Volume, by material and method

YHg (Pm-3m)
- calculated, rSCAN: 25.5 Å³/atom
- calculated, GGA-PBEsol: 24.64 Å³/atom
- calculated, GGA-PBE: 25.91 Å³/atom
- calculated, optB88-vdW: 25.74 Å³/atom
- calculated, LAK: 26.8 Å³/atom
- calculated, LDA: 23.84 Å³/atom
- calculated, PET-MAD-S 1.6 (machine-learned potential): 25.65 Å³/atom
- calculated, r²SCAN: 25.45 Å³/atom
- measured: 24.92 Å³/atom (diffraction)

Cs2Hg3I8 (Cm)
- calculated, LAK: 48.39 Å³/atom
- calculated, HSEsol: 45.8 Å³/atom
- calculated, GGA-PBEsol: 44.61 Å³/atom
- calculated, rVV10: 45.02 Å³/atom
- calculated, r²SCAN: 48.25 Å³/atom
- calculated, GGA-PBE: 52.65 Å³/atom
- calculated, r2SCAN+rVV10: 44.58 Å³/atom
- calculated, rev-vdW-DF2: 44.89 Å³/atom
- measured: 45.23 Å³/atom (294 K, diffraction)

Fe(C3H6O)2(SCN)2 (P-1)
- calculated, r2SCAN+rVV10: 10.98 Å³/atom
- measured: 11.61 Å³/atom (100 K, diffraction)

C6H5I2N (P212121)
- calculated, r2SCAN+D3(BJ)-ATM: 14.54 Å³/atom
- calculated, rVV10: 14.11 Å³/atom
- calculated, r2SCAN+D3(BJ): 14.39 Å³/atom
- calculated, CHGNet 0.3.0+D3(BJ) (machine-learned potential): 14.18 Å³/atom
- measured: 14.58 Å³/atom (200 K, diffraction)